crystal  symmetry  functional  volume [Å³/atom]  experiment
Al3PAs2  Cmc21  SevenNet-0 (machine-learned potential)  22.6  -
PdAu3  P63/mmc  PET-OMAD-S (machine-learned potential)  16.3  -
Cd3S2Se  P63mc  HSE06  26.7  -
ScPdSi  Pnma  r2SCAN+SOC  16.5  -
Hg2Mg7ZnSe2Te8  Cm  GGA-PBEsol  31.6  -
CoInAgCu2  Cmcm  r²SCAN  14.7  -
SiS2  Pna21  GGA-PBEsol  21.5  SiS2 (I-42d): volume = 21.34 Å³/atom (diffraction)
CaZn3PS2Cl  Immm  r²SCAN  19.1  -